DFT results

KTlTeCl6 (F-43m), superlattice period 1 + 1
functional: HSE06
calculated band gap: 3.08 eV

WSSe (Cm)
functional: LDA
calculated band gap: 0.82 eV
observed: WSSe (P3m1): optical gap = 1.89 eV (film, 1 layer, 4 K, reflectance contrast and photoluminescence)

Bi2Te3, ultrathin sheet, 2L, parallel, top-layer Te over bottom-layer Bi
functional: PBE+D3(BJ)
calculated band gap: 0.68 eV

Ta2N (R-3m)
functional: r2SCAN+rVV10
calculated band gap: 0.00 eV
observed: Ta2N (hexagonal, P63/mmc): band gap = 0 eV (metallic, no gap)